According to MS2, the (1 0 0) facet of C5 Hf1 Si4 [I-4] (7.1 Å film) has an ionization potential (IP) of 5.09 eV. According to DFT (PBE), the (11-20) facet of Br1 P1 Sb1 Tl1 [R3m] (7.9 Å film) has an ionization potential (IP) of 4.20 eV. At the HSE06@PBE level, the (11-20) facet of trigonal LiNbO3 (10.4 Å film) shows an ionization potential (IP) of 7.85 eV. According to WC, a sheet of BiSbI6 has an ionization potential (IP) of 6.38 eV. According to PBE+D4, a two-dimensional crystal of AgI-IV (3 layers) has an ionization potential (IP) of 5.44 eV. According to DFT (PBE), the (0 1 0) facet of Br4 K1 Sc1 [Cmmm] (21.2 Å film) has an ionization potential (IP) of 6.76 eV. At the DFT (r2SCAN) level, the (0 1 0) facet of Al1 As3 Ga1 In1 [Imm2] (4.1 Å film) shows an ionization potential (IP) of 5.45 eV. According to DFT (PBE), the (11-20) surface of Al2AsSb [P3m1] (4.2 Å film) has an ionization potential (IP) of 5.55 eV. At the hybrid DFT (HSE06) level, a two-dimensional crystal of ordered Mg0.5Cd0.5Cl2 [C2/m] (2 layers) shows an ionization potential (IP) of 8.85 eV. At the PW91 level, the (0 0 1) facet of ramsdellite MnO2 [Pnma] (7.0 Å film) (remark: not the ground state) shows an ionization potential (IP) of 6.36 eV. According to HSE06@PBE, the (1 0 0) facet of Cd1 Hg1 Te3 Zn1 [Imm2] (9.0 Å film) has an ionization potential (IP) of 5.47 eV. At the PBEsol+U+D3 level, the (1 0 0) facet of Cu1 La1 O1 S1 [P4/nmm] (6.0 Å film) shows an ionization potential (IP) of 3.99 eV. According to DFT (PBEsol), the (11-20) surface of Li2ClBr [P3m1] (8.0 Å film) has an ionization potential (IP) of 7.24 eV. According to DFT (PBE), the (1 0 0) facet of Al3 Ga1 N6 Sc2 [C2/m] (9.1 Å film) has an ionization potential (IP) of 3.86 eV. At the PBEsol+D3(BJ) level, the (100) surface of SnGeO4 [Pmn21] (6.2 Å film) shows an ionization potential (IP) of 7.46 eV. At the DFT (PBEsol) level, the (1 1 0) facet of zinc-blende GaP (5.8 Å film) shows an ionization potential (IP) of 5.39 eV. In the lab, it shows an ionisation energy of 5.98 eV (single crystal, (110) face, 1x1 surface). At the rev-vdW-DF2 level, a two-dimensional crystal of orthorhombic TlI (2 layers) shows an ionization potential (IP) of 5.28 eV. When TlI (Cmcm) is measured, the ionisation energy is 5.6 eV (p-type). According to DFT (PBEsol), the (11-20) facet of ordered CdS0.5Se0.5 [P3m1] (10.5 Å film) has an ionization potential (IP) of 5.86 eV. At the rSCAN level, a neutral Se-on-Te antisite defect in a sheet of Bi2 Se2 Te1 (35-atom cell) shows an ionization potential (IP) of 6.26 eV. According to DFT (PBE), P substituting for C in a sheet of C (3.12% P) has an ionization potential (IP) of 4.38 eV. At the DFT-LDA level, a two-dimensional crystal of 1T-SnSe2 [P-3m1] (3 layers) shows an ionization potential (IP) of 5.95 eV. At the DFT (PBEsol) level, the (1 1 0) facet of B1 N1 [F-43m] (3.8 Å film) shows an ionization potential (IP) of 6.27 eV. At the r²SCAN+D3(BJ) level, a two-dimensional crystal of Janus SnSSe (2 layers) (remark: doubtful) shows an ionization potential (IP) of 6.66 eV. At the HSE06@PBE level, the (11-20) facet of greenockite (CdS) (8.3 Å film) shows an ionization potential (IP) of 6.78 eV. Experiment gives CdS (P63mc) an ionisation energy of 7.26 eV (photoemission). At the rVV10 level, a two-dimensional crystal of Cd1 Cl2 [R-3m] (1 layer) shows an ionization potential (IP) of 8.09 eV. At the DFT (PBE) level, the (1 1 0) facet of β-HgS [F-43m] (6.2 Å film) shows an ionization potential (IP) of 5.64 eV. Experimentally, HgS (phase not stated) has an ionisation energy of 5.9 eV (photoelectric threshold). At the DFT-LDA level, a two-dimensional crystal of Sb2 Sn1 Te4 [R-3m] (1 layer) shows an ionization potential (IP) of 5.00 eV. According to HSE03, the (11-20) facet of ordered Cd0.5Hg0.5S0.5Se0.5 [R3m] (6.4 Å film) has an ionization potential (IP) of 6.03 eV. According to hybrid DFT (HSE06), a neutral S vacancy defect in a sheet of Mo1 S2 (under +1.2% of biaxial strain in its plane, 36-atom cell) has an ionization potential (IP) of 6.23 eV. At the PBE+D3(BJ) level, a two-dimensional crystal of O4 Sn3 Zn1 [Pmm2] (2 layers) (remark: doubtful) shows an ionization potential (IP) of 3.99 eV. At the DFT (PBE) level, the (1 0 0) facet of kesterite Ag2ZnSiSe4 (12.0 Å film) shows an ionization potential (IP) of 5.74 eV. At the SCAN level, the (001) surface of MgTa2O6 [P42/mnm] (18.4 Å film) shows an ionization potential (IP) of 7.80 eV.